{"formula": "ZrSe2", "sg": "P-3m1", "case": "-2% uniaxial strain along [1-100]", "xc": "PBE+D3(BJ)", "E(ε) − E(0) [meV per atom]": 3.476, "σ_uniaxial (tensile > 0) [GPa]": -2.054}
{"formula": "TlCrVO4", "sg": "Pmmn", "xc": "PBE+U", "formation energy per atom [eV/atom]": -2.11}
{"formula": "Cu4Co3", "sg": "R-3m", "case": "+2% biaxial strain in the (0001) plane", "xc": "MEAM (force field)", "V/N [A^3/atom]": 11.9}
{"formula": "VTaO4", "sg": "P-4m2", "xc": "HSE06", "remark": "doubtful: the step to a band edge, which was taken from another method's bands, may not hold here", "calculated electronic band gap [eV]": 2.53}
{"formula": "PbCuF6", "sg": "P-1", "case": "+1.5% shear strain between [001] and [100]", "xc": "r2SCAN", "net spin moment [Bohr magnetons per atom]": 0.12}
{"formula": "CSi3", "sg": "P-4m2", "case": "at 3 GPa", "xc": "GFN1-xTB (tight binding)", "remark": "without LO-TO splitting", "highest optical phonon frequency at Γ [1/cm]": 541}
{"formula": "TeMoO6", "sg": "Cmmm", "xc": "PBE", "conduction-band effective mass [mₑ]": 0.39}
{"formula": "In2Mg3GeO8", "sg": "Cm", "case": "on the lattice of Cd3In2GeO8", "xc": "LDA", "remark": "doubtful", "hole conductivity effective mass (directional harmonic mean) [mₑ]": 7.212}
{"formula": "MoSeS", "sg": "C2/m", "case": "-1% biaxial strain in the (100) plane", "xc": "PBE+D3(BJ)", "lattice parameter a [Å]": 25.59, "lattice constant b [Å]": 3.180, "length of lattice vector c [Å]": 5.496, "mass per unit volume [g cm⁻³]": 6.269, "mean distance to the closest neighbouring atom [Å]": 2.433, "shortest Mo nearest-neighbour distance [Å]": 2.387}
{"formula": "ZnCd5SSe5", "sg": "Pm", "xc": "RPBE", "calculated direct gap Eg,dir [eV]": 0.699}
{"formula": "AlPS4", "sg": "P-42c", "case": "+3% biaxial strain in the (001) plane", "xc": "LDA", "frequency of the lowest Γ-point optical mode (negative values denote imaginary frequencies) [1/cm]": 76.62}
{"formula": "MoVTaC2", "sg": "R3m", "case": "+4.5% uniaxial strain along [1-100]", "xc": "r2SCAN", "average lateral strain [%]": -1.077}
{"formula": "ordered In0.75Sc0.25N", "sg": "P-43m", "xc": "PBE", "calculated direct gap Eg,dir [eV]": 1.058}
{"formula": "ordered SrZrS0.5Se2.5", "sg": "Amm2", "xc": "PBE", "lattice parameter a [Å]": 6.373, "lattice constant b [Å]": 7.070, "length of lattice vector c [Å]": 12.38, "mass per unit volume [g cm⁻³]": 4.673, "mean distance to the closest neighbouring atom [Å]": 2.749}
{"formula": "Pb3Co6TiSi3", "sg": "P3m1", "xc": "PBE", "mass per unit volume [g cm⁻³]": 9.585, "mean distance to the closest neighbouring atom [Å]": 2.476, "lattice parameter a [Å]": 5.255, "length of lattice vector c [Å]": 8.020, "mean distance between the Pb site and its first-shell neighbors [Å]": 2.654}
{"formula": "ordered AlSe0.5S0.5", "case": "two-dimensional crystal", "xc": "CHGNet 0.3.0 (machine-learned potential)", "frequency of the lowest Γ-point optical mode (negative values denote imaginary frequencies) [1/cm]": 34.48}
{"formula": "CrMoW2C4", "sg": "Cm", "xc": "PET-OMat-S (machine-learned potential)", "bulk elastic modulus [GPa]": 344}
{"formula": "AuCu3-type In3Sc", "sg": "Pm-3m", "case": "-1.2% uniaxial strain along [111]", "xc": "PET-OMat-S (machine-learned potential)", "V/N [A^3/atom]": 23.4, "measured": "unstrained In3Sc (Pm-3m): volume = 22.18 Å³/atom (diffraction)"}
{"formula": "spinel Cr2CdS4", "case": "+1% biaxial strain in the (001) plane, other dimensions held", "xc": "r2SCAN", "remark": "without LO-TO splitting", "highest optical phonon frequency at Γ [1/cm]": 377, "measured": "unstrained Cr2CdS4 (cubic spinel, Fd-3m): highest zone-centre phonon = 396 cm⁻¹ (single crystal, Raman scattering)"}
{"formula": "HfZrN2", "sg": "Pmma", "case": "-1.2% biaxial strain in the (010) plane", "xc": "r2SCAN", "density of states within about 0.2 eV of the Fermi energy [states/eV per atom]": 0.246, "E(ε) − E(0) [meV per atom]": 6.793, "half-trace of the in-plane stress tensor (compression negative) [GPa]": -7.512}
{"formula": "Sn2NF", "sg": "Pmn21", "xc": "rev-vdW-DF2", "formation energy per atom [eV/atom]": -0.78}
{"formula": "AlAgSSe", "sg": "R3m", "xc": "PET-MAD-S 1.6 (machine-learned potential)", "frequency of the lowest Γ-point optical mode (negative values denote imaginary frequencies) [1/cm]": 46.11}
{"formula": "ordered GaAs0.5Sb0.5", "sg": "R3m", "case": "+3% uniaxial strain along [0001]", "xc": "CHGNet 0.3.0 (machine-learned potential)", "E(ε) − E(0) [meV per atom]": 2.084, "σ_uniaxial (tensile > 0) [GPa]": 0.782}
{"formula": "ordered SnCdS0.5Se1.5", "sg": "Pm", "xc": "rev-vdW-DF2", "avg. NN distance at the Cd site (3 neighbors) [Å]": 2.838}
{"formula": "SnSi5C6", "sg": "P3m1", "xc": "PBE", "formation energy per atom [eV/atom]": 0.05}
{"formula": "CuMgPCl", "sg": "Pmm2", "xc": "PBE", "longest P–X distance (X = first-shell neighbor) [Å]": 2.502}
{"formula": "TiHf2O6", "sg": "Immm", "case": "on the lattice of Hf2ZrO6", "xc": "r2SCAN", "calculated direct gap Eg,dir [eV]": 1.896}
{"formula": "GaPN2O", "sg": "Cm", "case": "-3% biaxial strain in the (001) plane", "xc": "PBEsol", "V/N [A^3/atom]": 11.3}
{"formula": "SiC2", "sg": "P-3m1", "case": "+1% biaxial strain in the (0001) plane, other dimensions held", "xc": "PBEsol0", "calculated electronic band gap [eV]": 1.71}
{"formula": "ZrPtSe4", "sg": "P2/m", "case": "at 1.5 GPa", "xc": "PBE+D3(BJ)", "longest Se–X distance (X = first-shell neighbor) [Å]": 2.678, "(V − V0)/V0 [%]": -3.405}
{"formula": "GaInNAs", "sg": "Pmm2", "xc": "PET-OMat-S (machine-learned potential)", "V/N [A^3/atom]": 19.5}
{"formula": "Al2BiLaO6", "sg": "R32", "case": "at 7.5 GPa", "xc": "PBEsol", "lattice parameter a [Å]": 5.293, "length of lattice vector c [Å]": 12.84, "mass per unit volume [g cm⁻³]": 7.961, "mean distance to the closest neighbouring atom [Å]": 1.985}